First-principles data

Crystal	Symmetry	Functional	Average volume per atom [Å³/atom]	experimental value
LaIrSn3	I4mm	r2SCAN	25	-
La₅Cu₄Zn	P4/mmm	r²SCAN+rVV10	24	-
CsAlH2	Cmcm	HSE06	24	-
tripotassium hydrogen diselenate	C2/m	vdW-DF-cx	15	K3HSe2O8 (C2/c): volume 15.53 Å³/atom (diffraction)
La₂Ag₄AlCdIn₂	P4mm	vdW-DF3-opt1	23	-
Hf₂TaCo₄Ge₂Si₂	Imm2	r2SCAN	14	-
InSb₃STe₅	Cm	HSE06+D3	31	-
Zr3Pd3GeSi2	Imm2	r2SCAN	19	-
ZrNiCuSi2	I-4m2	r²SCAN+rVV10	14	-
Pd₅ZnBi	P4/mmm	PBEsol	17	-
Ir8Co	I4/mmm	MACE-MPA-0 (machine-learned potential)	14	-
RbBS₃	P2₁/c	HSE06	25	volume 23.33 Å³/atom (diffraction)
ellisite (Tl3AsS3)	R3m	r2SCAN	28	volume 26.41 Å³/atom (diffraction)
NbWSnS₆	Cm	r²SCAN+D3(BJ)	20	-
zinc telluride	P4₂/mnm	HSE06	31	ZnTe (F-43m): volume 28.22 Å³/atom (diffraction)
Pd₃Cu₃Sn₂	Pmmm	r2SCAN	15	-
chalcopyrite copper indium diselenide	I4̄2d	PBEsol	24	volume 24.30 Å³/atom (293 K, diffraction)
TiTa₂C₂	C2/c	PBEsol	12	-
RhPt₂Cu₄Ni	I4/mmm	r²SCAN+rVV10	13	-
RbAu₃Sn	R3m	r2SCAN	28	-
Ta2RuNiSi2	R3m	PBEsol	16	-
ordered InP₀.₅Sb₀.₅	I4̄2d	r2SCAN	30	-
Tl₂LiAgI₂Cl₂	Pmm2	HSE06	33	-
Ta3NbW5	Imm2	r²SCAN+D3(BJ)-ATM	17	-
L1₂-ordered Pt₃Ag	-	PBEsol	15	volume 14.83 Å³/atom (diffraction)
ordered Si₀.₂₅Ge₀.₇₅O₂	P2₁2₁2	PET-OMat-S (machine-learned potential)	16	-
Cd₄Sn₂SeS₇	Pm	HSE06	28	-
HfZrTi₂N₄	R3̄m	PBEsol	10	-
strontium indate	P2₁/m	SevenNet-0 (machine-learned potential)	15	SrIn2O4 (Pnma): volume 13.10 Å³/atom (diffraction)
copper monosulfide	F4̄3m	r2SCAN	17	CuS (P63/mmc): volume 17.04 Å³/atom (diffraction)
MnNi2Zn	Fm-3m	r²SCAN+rVV10	12	-
InGa₃AlP₄Sb	Pm	MACE-MPA-0+D3(BJ) (machine-learned potential)	23	-